DFT results

optB88-vdW run on Zr-Pd-Au compound Zr2PdAu [P4/mmm], Hg incorporated on the Au sublattice, 1 out of 8 (remark: doubtful: it includes the strain energy of another functional's geometry) finished: substitutional energy = 0.9 eV
r²SCAN run on Ti-Nb compound Ti2Nb, (001) thin film, slab thickness of about 13 Å finished: electronic DOS in a window of about ±0.2 eV centered on the Fermi energy = 1.740 states/eV per atom
HSE run on Hf-Zr-Ni compound Hf2ZrNi [P4/mmm], Co incorporated on the Ni sublattice, 1 out of 8 finished: substitutional energy = 0.6 eV
r²SCAN run on Sc3In3Ga2N8 [C2/m], neutral In vacancy (site 1 of 2), 48-atom cell finished: calculated width of the largest electronic gap close to EF = 1.389 eV, calculated highest occupied to lowest unoccupied eigenvalue gap = 0.000 eV
r²SCAN run on Fe-Pt-Ni compound Fe2PtNi9 [Cmmm] finished: cell parameter a = 5.039 Å, unit-cell parameter b = 15.13 Å, c lattice constant = 3.531 Å, crystallographic density Dx = 10.30 g/cm3, mean NN distance = 2.468 Å, average nearest-neighbor distance around Fe (CN = 12) = 2.493 Å
HSE run on YInO3 [P63cm], V substituting for In, 1 in 6 finished: calculated width of the largest electronic gap close to EF = 2.035 eV, calculated highest occupied to lowest unoccupied eigenvalue gap = 2.035 eV, net spin magnetisation per cell = 2 μ_B, highest spin magnetic moment among all atomic sites = 1.634 μ_B [expt.: undoped YInO3 (P63cm): band gap 3.8 eV (powder, diffuse reflectance edge)]
HSE run on LiSrAs [Pnma], (010) surface, 4.5 Å film finished: mean NN distance = 2.752 Å, vertical distance between the film's topmost and bottommost nuclei = 2.732 Å, minimum nearest-neighbour distance = 2.694 Å
HSE12s run on gold silicide (Au4Si) [C2221], (001) surface plane, 3.9 Å thick film (remark: doubtful) finished: workfunction = 4.6 eV
HSE run on Pb7S2Se3Te2 [P-1], Cl incorporated on the Se sublattice (site 1 of 2), 1 out of 6 finished: calculated width of the largest electronic gap close to EF = 0.814 eV, calculated highest occupied to lowest unoccupied eigenvalue gap = 0.000 eV
PET-OMat-S (machine-learned potential) run on EuCu2Si2 [I4/mmm], (100) surface, 4.0 Å film finished: surface energy = 1.2 J m⁻²
GGA-PBEsol run on ordered Ga1.5Al1.5N2As [P3m1] finished: electronic DOS in a window of about ±0.4 eV centered on the Fermi energy = 0.155 states/eV per atom
HSE run on V-Cr-Ru compound V3Cr2Ru [P4/mmm], (110) surface plane, 6.2 Å thick film finished: calculated VBM–CBM gap = 0.0 eV